DFT results

Within rev-vdW-DF2, Li₂TaNbO₆ (R3, #146) (under an applied pressure of 2.5 GPa) (remark: doubtful) is found to have an electron effective mass m* of 2.89 m_e.
Within DFT-PBEsol, a free-standing 2D crystal of NbSTe (remark: doubtful) is found to have a workfunction of 5.0 eV.
Within DFT-PBE, Cu₂Co₂N (P4/mmm, #123) is found to have a magnetic moment per atom of 0.6 μB per atom.
Within PBE+D3(BJ), Janus SnSSe (P3m1, #156) is found to have a calculated density of 5.291 g/cm^3, a mean nearest-neighbour (NN) spacing of 2.643 Å, a lattice parameter a of 3.753 Å, a unit cell dimension c of 5.909 Å and an average nearest-neighbor distance at the 6-coordinate Sn site of 2.657 Å.
Within DFT-r2SCAN, GaAl₄P₄As (R3m, #160) (under an applied pressure of 8 GPa) (remark: without LO-TO splitting) is found to have an ω_max(Γ) of 517 cm^-1.
Within DFT-PBE, Sn₂GeSi (P4̄m2, #115) (+1% axial strain in the [110] direction) is found to have an elastic strain energy of 0.476 meV atom⁻¹ and a uniaxial normal stress (compression negative) of 0.606 GPa.
EuNi₈Ge₃ (C2/c, #15) was studied in PBE+U, where its lattice parameter a equals 6.477 Å, its lattice constant b equals 14.11 Å, its unit cell dimension c equals 7.635 Å and its interaxial angle β in the conventional cell equals 113.7 deg.
ZrHfC₂ (P4/mmm, #123) was studied in DFT-PBE, where its bulk elastic modulus equals 231 GPa.
Within Stillinger-Weber (force field), a sheet of MoSe2 (+1.5% biaxial strain in its plane) is found to have an elastic strain energy of 5.813 meV atom⁻¹ and a mean in-plane stress (σxx + σyy)/2 (negative in compression) of 1.899 N/m.
B11 TiAg was studied in DFT-PBE, where its volume per atom equals 18 Å³/atom. In the lab, TiAg (P4/mmm) shows a volume of 17.17 Å³/atom (diffraction).
Within MS2, a free-standing 2D crystal of Ti₂SSe₃ is found to have a D(E) averaged from about 0.2 eV below to about 0.2 eV above EF of 0.195 states/eV per atom.
Na4TeO5 (P-1) (at 12 GPa) was studied in DFT-PBE (remark: doubtful), where its hole conductivity effective mass (directional harmonic mean) equals 5.715 m_e.
Within HSE06@PBE, TaNbO₅ (P2/m, #10) is found to have a computed Eg^dir of 4.618 eV.
PbSiC2 (Pmm2) (at 1.5 GPa) was studied in DFT (LDA), where its volume per atom equals 14 Å³/atom.
Within DFT-r2SCAN, brucite-type H₂CoO₂ ((0001) in-plane biaxial strain of -1.5%, no out-of-plane cell relaxation) (remark: doubtful: the average over energy may be far from the value at the Fermi level itself, and can even change the other way) is found to have a D(E) averaged from about 0.2 eV below to about 0.2 eV above EF of 0.972 states/eV per atom.
Within DFT-PBE, Ni₃Au₂Cd₃ (Pmmm, #47) (strained +1.12% in shear between [100] and [001]) is found to have a D(E) averaged from about 0.2 eV below to about 0.2 eV above EF of 0.418 states/eV per atom, an elastic strain energy of 0.401 meV atom⁻¹ and a shear stress σs of 0.706 GPa.